cubic perovskite rubidium lead trichloride
functional: DFT-HSE06
calculated smallest direct gap: 2.814 eV
energy relative to the R-3c structure: 32.55 meV/atom

C3S8 [#2], under an applied pressure of 1 GPa
functional: GLLB-SC
calculated smallest direct gap: 2.515 eV

IrO6Sc3 [#148], -0.5% (0001) biaxial strain
functional: DFT-HSE06
calculated smallest direct gap: 3.875 eV

WSe2 [P-6m2], at 2 GPa
functional: HSE06+D3
calculated smallest direct gap: 2.223 eV
experimental value: WSe2 (P63/mmc) at ambient pressure: smallest direct gap = 1.62 eV (300 K, piezoreflectance)